Computed values

Crystal; Symmetry; Case; Functional; Remark; Result; expt.
NiPt; R3̄m; -; PBEsol; -; "a 2.679 Å; cell parameter along the c axis 12.55 Å; crystallographic density D_x 16.20 g/cm^3; avg. NN distance r_NN 2.602 Å; shortest Ni–neighbor distance in the first coordination shell 2.602 Å; longest Ni bond length in the first coordination shell 2.679 Å"; -
CaCuPbO₄; I4mm; -; SevenNet-l3i5 (machine-learned potential); without LO-TO splitting; highest-frequency Γ mode without LO–TO splitting 630 cm^-1; -
Y₄O₃S₃; P2/m; -; SevenNet-l3i5 (machine-learned potential); -; average volume per atom 19 A^3/atom; -
ZrO2; P42/nmc; -1.5% biaxial strain in the (001) plane; PBE; -; (001) out-of-plane strain 0.705 %; -
Ge₅Sn; I4̄m2; +0.75% axial strain in the [001] direction; LDA; -; "D(E) averaged from about 0.2 eV below to about 0.2 eV above E_F 0.049 states/eV per atom; strain energy per atom 0.321 meV/atom; tension-positive uniaxial stress 0.580 GPa"; -
MgSc₂Si₂O₈; P3̄c1; -; MACE-MPA-0 (machine-learned potential); -; "G_VRH 27.68 GPa; Young's modulus (Voigt–Reuss–Hill average) 75.73 GPa; elastic constant C11 135.4 GPa; elastic constant C12 68.94 GPa; elastic constant C13 79.56 GPa; elastic constant C33 133.2 GPa"; -
Cd₂AsI; R3m; -; PBE+D3(BJ); -; minimum optical phonon frequency ω_min at the Γ point (imaginary modes negative) 28.67 cm^-1; -
W2Mo2S5Se3; -; sheet, +3.6% uniaxial strain in its plane, at right angles to a shortest lattice vector; MS2; doubtful; electron affinity χ 4.1 eV; -
InAl₂BN₄; P3m1; -; r2SCAN+rVV10; -; D(E) averaged from about 0.2 eV below to about 0.2 eV above E_F 0.117 states/eV per atom; -
In₂NSb; P4̄m2; -; LDA; -; heat of formation 0.1 eV atom⁻¹; -
Ta₂IrAl; Pmmm; keeping the Ta₂CuAl lattice; PBEsol; doubtful; average Fermi velocity 4.156 10⁵ m/s; -
ordered Sn₀.₁₂₅Si₀.₃₇₅Ge₀.₅; Amm2; (001)-plane biaxial strain: +2.4%, cell clamped out of plane; HSE06; -; computed lowest direct bandgap 0.535 eV; -
AgNO3; R-3c; -; PBEsol; -; average volume per atom 13 A^3/atom; AgNO3 (Pbca): volume 12.97 Å³/atom (diffraction)
Au₂InSn; P4/mmm; -; WC; -; computed band gap E_g 0.0 eV; -
β-MgPd₃; -; -; PBE; "doubtful; without LO-TO splitting"; highest-frequency Γ mode without LO–TO splitting 200 cm^-1; -
In3Ga2N5; Cm; +1.5% uniaxial strain along [010], other dimensions held; PBEsol; doubtful: the gap is so narrow that the bands may be crossed or inverted; computed lowest direct bandgap 0.119 eV; -
Al5P4As; I-4; -; PBEsol; -; heat of formation -0.5 eV atom⁻¹; -
MgVPI; P4/mmm; -; PBE; -; average volume per atom 21 A^3/atom; -
SrHgPBr; Pmm2; -2% axial strain in the [010] direction; PBE+D3(BJ); -; minimum optical phonon frequency ω_min at the Γ point (imaginary modes negative) 43.58 cm^-1; -
antiperovskite Sr₃SnO; -; -2% axial strain in the [110] direction; PET-MAD-S 1.6 (machine-learned potential); -; minimum optical phonon frequency ω_min at the Γ point (imaginary modes negative) 87.34 cm^-1; -
KLaTiO4; P4/nmm; -1% biaxial strain in the (001) plane; PBEsol; -; "a 3.780 Å; cell parameter along the c axis 13.58 Å; crystallographic density D_x 4.961 g/cm^3; avg. NN distance r_NN 2.107 Å; shortest K–neighbor distance in the first coordination shell 2.688 Å; longest K bond length in the first coordination shell 2.773 Å"; unstrained KLaTiO4 (P4/nmm): a = 3.841, c = 13.47 Å (298 K, diffraction)
TiMo₃N₄; P6̄m2; -1.6% axial strain in the [112̄0] direction; PBEsol; -; average volume per atom 10 A^3/atom; -
wurtzite magnesium telluride; -; (0001)-plane biaxial strain: +2%, cell clamped out of plane; r2SCAN; -; "strain energy per atom 6.572 meV/atom; ⟨σ_∥⟩ (tension positive) 1.619 GPa"; -
lead metastannate (PbSnO₃); R32; -; PBE; -; average volume per atom 15 A^3/atom; PbSnO3 (Fd-3m): volume 15.39 Å³/atom (diffraction)